Simulation summary

Within rVV10, trigonal Zr2Hf2S3Se5 (space group No. 156) is found to have a calculated bandgap of 0.3 eV.

Within HSEsol, trigonal Ti2TaSiC4 (space group No. 156) (-1.6% uniaxial strain along [0001]) is found to have a volume of 12 Å3/atom.

Within hybrid DFT (HSE06), CaAg2Ga (space group R-3m) is found to have a K0 of 41 GPa.

Within DFT (r2SCAN), rhombohedral tantalum vanadium molybdenum oxide TaV2MoO6 (space group No. 146) (at 5 GPa) (remark: doubtful) is found to have a volume of 11 Å3/atom.

Hg3ZnSe4 (space group I-42m) was studied in WC (remark: doubtful: it includes the strain energy of another functional's geometry), where its heat of formation equals -0.3 eV atom⁻¹.

Ba2HfZrO6 (space group Fm-3m) (at 10 GPa) was studied in DD-r2SCANH, where its calculated minimum direct energy gap equals 5.809 eV.

Within PET-MAD-S 1.6 (machine-learned potential), α-gallium(III) nitride (-2.4% uniaxial strain along [1-100]) is found to have a mean κ_lat (T = 300 K) of 228.7 W/m·K, a lattice thermal conductivity κ⊥ (normal to c) at 300 K of 227.7 W/m·K, a lattice thermal conductivity κL along c at 300 K of 230.8 W/m·K and an isotopically pure lattice thermal conductivity κ_pure at 300 K, averaged over x, y and z of 309.8 W/m·K. When GaN (P63mc) is measured, the thermal conductivity is 2 W/(cm K), or 200 W/(m K) (single crystal, 1e+18 carriers per cm³, in the basal plane, 298 K, n-type, laser flash). When unstrained GaN (P63mc) is measured, the thermal conductivity is 2 W/(cm K) (approximate) and the thermal conductivity is 200 W/(m K) (along c).

Within r2SCAN+rVV10, HfZrSe2Te2 (space group P-3m1) (+1% biaxial strain in the (0001) plane) is found to have a DOS within ~0.2 eV of EF of 0.193 states/eV per atom.

Within SevenNet-0 (machine-learned potential), tetragonal intermetallic Sr4CoAu (space group No. 123) is found to have a volume of 37 Å3/atom.

Within PET-OMAD-S (machine-learned potential), rhombohedral Al7P2As5 (space group No. 160) is found to have a VRH shear modulus G of 37.60 GPa, a Hill Young's modulus EH of 95.99 GPa, a single-crystal elastic constant C11 of 129.8 GPa, a single-crystal elastic constant C12 of 46.62 GPa, a single-crystal elastic constant C13 of 38.21 GPa and a single-crystal elastic constant C33 of 138.3 GPa.

Within rSCAN, tetragonal intermetallic Cr2Mn3Al (space group No. 123) (at 5 GPa) is found to have a DOS within ~0.2 eV of EF of 0.505 states/eV per atom.

Within DFT (PBEsol), ε-titanium monoxide (+4.5% biaxial strain in the (0001) plane) is found to have a volume of 11 Å3/atom. In experiments on unstrained TiO (Fm-3m), the volume is 9.11 Å³/atom (diffraction).

Within hybrid DFT (HSE06), tetragonal hafnium zirconium tungsten nitride HfZr3W4N4 (space group No. 107) is found to have a K0 of 284 GPa.

Within mBEEF, monoclinic yttrium silver fluoride Y2AgF8 (space group No. 12) (on the lattice of La2AgF8) is found to have a DOS within ~0.4 eV of EF of 0.226 states/eV per atom.

monoclinic Mg2Sb2O7 (space group No. 12) was studied in hybrid DFT (HSE06), where its K0 equals 91 GPa.

Within PET-OMat-S (machine-learned potential), chalcopyrite silver indium diselenide is found to have a mean κ_lat (T = 300 K) of 1.439 W/m·K, a lattice thermal conductivity κ⊥ (normal to c) at 300 K of 1.449 W/m·K, a lattice thermal conductivity κL along c at 300 K of 1.417 W/m·K and an isotopically pure lattice thermal conductivity κ_pure at 300 K, averaged over x, y and z of 1.443 W/m·K. Experimentally, AgInSe2 (I-42d) has a thermal conductivity of 3 W/(m K) (298 K).

orthorhombic SRO (space group No. 74) was studied in DFT (LDA), where its DOS within ~0.2 eV of EF equals 0.665 states/eV per atom, its spin polarisation near the Fermi level equals -7.30 % and its largest single-site spin moment (m_max) equals 0.995 μB. As measured, SrRuO3 (Pnma) has an ordered moment of 1.4 μB (for Ru, at a low temperature, by neutron diffraction, on a powder).

Within PET-OMAD-S (machine-learned potential), monoclinic NbSi3C3Sn (space group No. 6) (remark: without LO-TO splitting) is found to have a maximum zone-center phonon frequency (no LO-TO splitting) of 865 cm-1.

trigonal yttrium nitride Y2N (space group No. 164) was studied in DFT (r2SCAN), where its DOS within ~0.2 eV of EF equals 1.051 states/eV per atom, its average vF equals 2.545 10⁵ m/s, its Drude plasma energy ħω_p averaged over directions equals 3.161 eV, its in-plane Drude plasma frequency equals 3.380 eV, its intraband plasma energy for polarisation parallel to the c axis equals 2.669 eV and its product of resistivity and electron mean free path, averaged over directions equals 14.91 10⁻¹⁶ Ω m².

Within PET-MAD-S 1.6 (machine-learned potential), orthorhombic Tl2H2I3Br (space group No. 42) (+1% biaxial strain in the (001) plane, other dimensions held) (remark: without LO-TO splitting) is found to have a maximum zone-center phonon frequency (no LO-TO splitting) of 1322 cm-1.

tetragonal intermetallic NbVPd2 (space group No. 123) was studied in MACE-MPA-0 (machine-learned potential) (remark: without LO-TO splitting), where its maximum zone-center phonon frequency (no LO-TO splitting) equals 206 cm-1.

hexagonal rhenium diboride (space group No. 194) was studied in OFR2, where its DOS within ~0.4 eV of EF equals 0.374 states/eV per atom.

B2 IrAl (space group Pm-3m) was studied in RPA@PBEsol (remark: doubtful: it includes the strain energy of another functional's geometry), where its heat of formation equals -1.0 eV atom⁻¹. Measurements on it find a formation enthalpy of -185 kJ/mol (give or take 0.018, by direct synthesis calorimetry).

Within DSH, orthorhombic sodium indium gallium hydride Na2InGaH4 (space group No. 38) is found to have a calculated bandgap of 1.9 eV.